DFT results

Task: estimate the GGA-PBEsol result for SrCaMg₄As₂P₂ (space group Cmmm) (remark: doubtful: the gap is so narrow that the bands may be inverted).
Answer: orientationally averaged effective hole mass (harmonic average) 0.379 m_e

Task: estimate the MACE-MPA-0 (machine-learned potential) result for Sc₃ZnAl₃Si₂ (space group P6̄2m).
Answer: isotropic shear modulus μ (Hill approximation) 57.34 GPa, Young's modulus (Voigt–Reuss–Hill average) 143.5 GPa, elastic tensor component C11 152.1 GPa, elastic tensor component C12 60.40 GPa, elastic tensor component C13 67.35 GPa and elastic tensor component C33 173.4 GPa

Q: What does GGA-PBEsol give for BeCu₂I₄ (space group I4̄2m)?
A: The formation enthalpy is -0.49 eV/atom.

Q: What does GGA-PBEsol give for BaHBr₂ (space group P2/m)?
A: The lattice parameter along the a axis is 5.361 Å, the unit cell dimension b is 5.411 Å and the c is 7.630 Å.

Task: estimate the r²SCAN result for a vanadium substitutional on Nb in Nb₂MoNi (space group P4/mmm) (on 1 of 16 sublattice sites).
Answer: lattice parameter along the a axis 3.205 Å, c 6.003 Å, avg. dopant–NN distance (14 neighbors) 2.812 Å and relative change in volume per atom -0.773 %

Q: What does LDA give for AlB2-type CrB₂?
A: The density of states within about 0.2 eV of the Fermi energy is 0.874 states/eV per atom, the average vF is 2.776 10⁵ m/s, the degree of spin polarisation around EF is 41.66 % and the largest atomic spin magnetic moment is 0.349 μ_B.
In experiments on CrB2 (P6/mmm), the ordered moment is 0.5 μB (hexagonal C32 (AlB2-type), single crystal, for Cr, neutron scattering).

Task: estimate the HSE result for the Ti₂VC (112̄0) surface (space group P6₃/mmc) (5.9 Å thick film).
Answer: density of states within about 0.2 eV of the Fermi energy 0.350 states/eV per atom

Task: estimate the SevenNet-0 (machine-learned potential) result for Fe4NiPt5Cu2 (space group I4/mmm).
Answer: shear sound speed (polycrystalline) 1.792 km/s and ΘD (elastic) 254.2 K